Calculated properties

AlBN2 (Cm), +0.8% biaxial strain in the (100) plane / PBEsol / unit cell dimension a 5.637 Å / cell length b 2.735 Å / unit-cell parameter c 4.868 Å / D$_{calc}$ 3.011 g/cc / avg. NN distance r$_{NN}$ 1.592 Å / min. B–1NN distance 1.500 Å
Ag (Fm-3m) / PBEsol / unit cell dimension a 4.056 Å / D$_{calc}$ 10.73 g/cc / avg. NN distance r$_{NN}$ 2.868 Å [observed: a = 4.086 Å (fcc), density = 10.5 g/cm³ (cubic close-packed)]